We ran DFT (r2SCAN) on AlCrP2O2N4 (space group P21/m) and found that its volumetric mass density is 4.19 g/cm3, its ΔE vs. competing phases is 0 meV atom⁻¹ and its cohesive energy per atom is 5.25 eV per atom.

When HfTa3Ir4Sn4 (100) (space group P-43m) is calculated with DFT (r2SCAN), the γ_surf is 2.15 J/m^2.

We ran DFT (r2SCAN) on tetragonal beta-Bi2O3 and found that its r2SCAN electronic dielectric constant is 5.97.

We ran DFT (r2SCAN) on sapphire (Al2O3) (remark: without LO-TO splitting) and found that its highest phonon wavenumber at q = 0 (without LO–TO splitting) is 758 cm-1. As measured, Al2O3 (R-3c) has a highest zone-centre phonon of 751 cm⁻¹ (corundum, ceramic, Raman backscattering).